- YAgSnTe3(110) (space group P2_1/m), 7.6 Å thin film: DFT (LDA) electron affinity 4.29 eV
- SrCa3Mg4 (space group P4/mmm), neutral Ca antisite on the Sr site, 32-atom supercell, referenced to the pure elements: OFR2 (remark: doubtful: it includes the strain energy of another functional's geometry) defect formation energy 0.00 eV
- Sc3Mn2PdGe3 (space group Amm2): vdW-DF2 (remark: not the ground state) density of states within about 0.2 eV of the Fermi level 0.702 states/eV per atom, spin polarisation near the Fermi level -28.36 %, largest spin moment on one atom 1.910 μB
- ZrP2O7 (space group Pnnm): SevenNet-0 (machine-learned potential) volume 16.1 Å³/atom; vs experimental value: ZrP2O7 (Pbca): volume = 14.01 Å³/atom (diffraction)
- Ba2AuSe (space group Pmmn), (001) surface, 9.4 Å film: SOGGA density of states within about 0.2 eV of the Fermi level 1.079 states/eV per atom
- TiRh2(100) (space group Pnma), 10.5 Å thin film: HSE12s work function 4.14 eV
- Ta2IrRu5Si4 (space group I4/mmm): HISS volume 13.2 Å³/atom
- CaY2HfP4 (space group P2/m): DFT-PBEsol density of states within about 0.4 eV of the Fermi level 0.172 states/eV per atom
- Y2GaSi2(100) (space group Immm), 4.0 Å thin film: r2SCAN+D3(BJ) density of states within about 0.2 eV of the Fermi level 0.530 states/eV per atom
- Ru3Ir2NiAl2 (space group P4/mmm): DFT-PBEsol bulk modulus 264 GPa
- Al3VO6 (space group Cm): DFT-HSE06 largest spin moment on one atom 1.861 μB
- SrCaMgPSb (space group Cmc21), neutral Mg vacancy, 30-atom cell, from the pure elements: DFT-HSE06 (remark: doubtful: it includes the strain energy of another functional's geometry) defect formation energy 3.41 eV